First-principles data

Calculations on SrSnO3 (R-3) with r2SCAN yield a static dielectric constant of 10. Experimentally, SrSnO3 (Pnma) has a static permittivity of 12 (ceramic).

With PET-MAD-S 1.6 (machine-learned potential), we obtain for A15 Mo3Sn (-0.8% isotropic strain within the (110) plane) a volume of 16 Å³ per atom.

With HSE06, we obtain for LaGaSe2 (P2_1) a calculated smallest direct gap of 1.262 eV.

With SG4, we obtain for Hf2WAl3 (R-3m) (+3% [0001] uniaxial strain) a density of states within about 0.2 eV of the Fermi level of 0.646 states/eV per atom, an energy relative to the unstrained cell of 10.56 meV/atom and a uniaxial stress, positive in tension of 6.641 GPa.

With r²SCAN+rVV10, we obtain for SnBi4S7 (P-3m1) (+2.4% uniaxial strain along [11-20], other dimensions held) (remark: without LO-TO splitting) a highest zone-center phonon of 257 cm⁻¹.

With PET-OMAD-S (machine-learned potential), we obtain for In2HfZn3 (P4/mmm) a shear modulus (Hill average) of 11.25 GPa, a Young's modulus (Hill average) of 32.12 GPa, an elastic constant C11 of 84.50 GPa, an elastic constant C12 of 81.75 GPa, an elastic constant C13 of 62.48 GPa and an elastic constant C33 of 85.85 GPa.

Calculations on V2MoFe (Fm-3m) with MACE-MPA-0 (machine-learned potential) yield a lowest optical phonon at the zone centre (negative if imaginary) of 234.0 cm⁻¹.

Calculations on InAl2P2As (I-4m2) with LDA (remark: doubtful) yield an electron effective mass of 0.33 electron masses.

Calculations on WAl2 (Cmcm) (at 3 GPa) with r2SCAN yield a longest distance from W to its first shell of neighbours of 3.098 Å and a change in volume of -1.697 %.

Calculations on ScAu4 (I4/m) with HSE06 yield a volume of 18 Å³ per atom.

Calculations on diamond cubic Pb with HSE06 yield a calculated band gap of 0.0 eV. Measurements on Pb (Fm-3m) find a band gap of 0 eV (a metal, no gap).

With LDA, we obtain for Ba3Mg2 (P-3m1) a calculated band gap of 0.0 eV.

With MACE-MPA-0 (machine-learned potential), we obtain for Cu2Si (P-62m) a volume of 12 Å³ per atom.

Calculations on In2Ga3AsBi4 (Imm2) with r2SCAN (remark: metallic, and in good metals electrons carry most of the heat; the lattice part leaves out scattering by electrons, so may be too high) yield a lowest optical phonon at the zone centre (negative if imaginary) of 25.23 cm⁻¹, a mean lattice thermal conductivity at 300 K of 4.267 W/(m K) and a mean lattice thermal conductivity at 300 K with a single isotope of each element of 4.279 W/(m K).

With PET-OMAD-S (machine-learned potential), we obtain for ZrSnS2Se2 (Imm2) a formation energy of -0.9 eV per atom.

With LDA, we obtain for SnSb2S2Te2 (R3m) (+1.6% [1-100] uniaxial strain) an energy relative to the unstrained cell of 1.257 meV/atom and a uniaxial stress, positive in tension of 0.957 GPa.

Calculations on Mg3Ir2Ag (P4/mmm) with r²SCAN+rVV10 yield a calculated band gap of 0.0 eV.

With r2SCAN, we obtain for Zn2AlPN4 (I-4) an electron effective mass of 0.35 electron masses.

With r²SCAN+SOC, we obtain for PdAuAgIn (I-4m2) (-2.4% isotropic strain within the (100) plane) a density of states within about 0.2 eV of the Fermi level of 0.344 states/eV per atom, a mean Fermi velocity of 10.37 10⁵ m/s, an energy relative to the unstrained cell of 7.265 meV/atom and a mean in-plane stress, positive in tension of -3.156 GPa.

With r²SCAN+D3(BJ), we obtain for NOClF4 (I4cm) a lowest optical phonon at the zone centre (negative if imaginary) of 60.09 cm⁻¹.

With PBEsol, we obtain for Cs2KAt3 (P-3m1) a volume of 55 Å³ per atom.

Calculations on rhombohedral alite (Ca3SiO5) (-2.4% isotropic strain within the (10-10) plane) with LDA yield a calculated smallest direct gap of 3.271 eV.

With r2SCAN, we obtain for MgZnGe2P4 (I-4) (lattice parameters set to MgCdGe2P4 values) a mean distance to the nearest neighbour of 2.402 Å and a mean distance from the Zn site to its 4 nearest neighbours of 2.458 Å.

With PBEsol, we obtain for NaVCl6 (R-3) (remark: without LO-TO splitting) a highest zone-center phonon of 340 cm⁻¹.